Calculated properties

Q: What does TASK give for Ti3Co2Ni (space group C2/c)?
A: The density of states within about 0.4 eV of the Fermi level is 0.546 states/eV per atom.

Q: What does r2SCAN give for MgHfYAg (space group P4mm) (on the lattice of MgHfZrAg)?
A: The mean distance to the nearest neighbour is 2.919 Å and the mean distance from the Y site to its 12 nearest neighbours is 3.240 Å.

Q: What does PET-MAD-S 1.6 (machine-learned potential) give for Co4AsP3Te4 (space group Cm)?
A: The lowest optical phonon at the zone centre (negative if imaginary) is 117.4 cm⁻¹.

Task: estimate the PBEsol result for ScRhSnAl4 (space group P4/mmm).
Answer: density of states within about 0.2 eV of the Fermi level 0.340 states/eV per atom, shear modulus (Hill average) 49.50 GPa, Young's modulus (Hill average) 128.1 GPa, elastic constant C11 194.2 GPa, elastic constant C12 51.83 GPa and elastic constant C13 62.09 GPa

Q: What does MACE-MPA-0 (machine-learned potential) give for MgIrAgIn (space group P42/mmc)?
A: The energy relative to the F-43m order is 10.91 meV/atom.

Q: What does HSE12+SOC give for Ca2MgAu4Ga3 (space group P-4m2)?
A: The calculated band gap is 0.00 eV.

Task: estimate the PBEsol result for Na3VTe4 (space group R3m) (at 1.5 GPa).
Answer: lattice constant a 10.76 Å, lattice constant c 6.588 Å, density 4.754 g/cm³, mean distance to the nearest neighbour 2.735 Å, shortest distance from V to its first shell of neighbours 2.504 Å and longest distance from V to its first shell of neighbours 2.504 Å

Task: estimate the GW (G0W0@PBE) result for C26H28N4O2 (space group P21/c) (at 0.5 GPa).
Answer: calculated smallest direct gap 3.358 eV

Q: What does r2SCAN give for Ag2HgSnS2Te2 (space group Aem2)?
A: The volume is 29.1 Å³ per atom.

Task: estimate the r2SCAN result for Na2ZnSnS4 (space group I-42m).
Answer: calculated smallest direct gap 1.979 eV
As measured, Na2ZnSnS4 (tetragonal, I-4) has a band gap of 3.1 eV.

Task: estimate the PBEsol result for FeNi4Zn2Sn (space group P4/mmm) (remark: not the ground state).
Answer: bulk modulus 170 GPa

Q: What does HSE06 give for MnNiCl6 (space group P-31m) (remark: doubtful: it includes the strain energy of another functional's geometry)?
A: The formation energy is -0.95 eV per atom.

Q: What does r2SCAN give for FeCo2PtNi4 (space group Pmmm)?
A: The formation energy is -0.09 eV per atom.

Q: What does LDA give for CdNi5 (space group P-62m)?
A: The magnetic moment is 0.35 μB per atom.

Task: estimate the AM05 result for a 2D form of AgAs2BiSe6 (remark: doubtful).
Answer: electron affinity 5.04 eV

Q: What does PET-OMat-S (machine-learned potential) give for CsPbBr3 (space group Cmcm) (+2% uniaxial strain along [100], other dimensions held)?
A: The energy relative to the unstrained cell is 1.365 meV/atom and the uniaxial stress, positive in tension is 0.508 GPa.

Q: What does r2SCAN give for ScInGaAlAs4 (space group Pm) (at 2 GPa)?
A: The volume is 24.9 Å³ per atom.

Q: What does rVV10 give for C4H10Te (space group P1)?
A: The formation energy is -0.13 eV per atom.

Task: estimate the r2SCAN+D3(BJ) result for La2InTe (space group Pmmm) (remark: doubtful: it includes the strain energy of another functional's geometry).
Answer: energy relative to the Cmcm structure 92.93 meV/atom

Task: estimate the PET-MAD-S 1.6 (machine-learned potential) result for TiMoRu2 (space group P4/mmm) (remark: without LO-TO splitting).
Answer: highest zone-center phonon 286 cm⁻¹

Task: estimate the HSE06 result for NbAs (space group I41md) (-2.25% uniaxial strain along [110]).
Answer: calculated band gap 0.00 eV
Experiment gives unstrained NbAs (I41md) a band gap of 0 eV (metallic, no gap).

Q: What does HSE06 give for Au2AgSn4 (space group R-3m)?
A: The volume is 24.1 Å³ per atom.

Task: estimate the HSE06 result for C4H10Cl2N6O4Zn (space group P21/c) (at 2 GPa).
Answer: calculated smallest direct gap 6.261 eV

Task: estimate the r2SCAN+rVV10 result for Co6CuAg (space group Pmm2) (at 10 GPa).
Answer: magnetic moment 1.39 μB per atom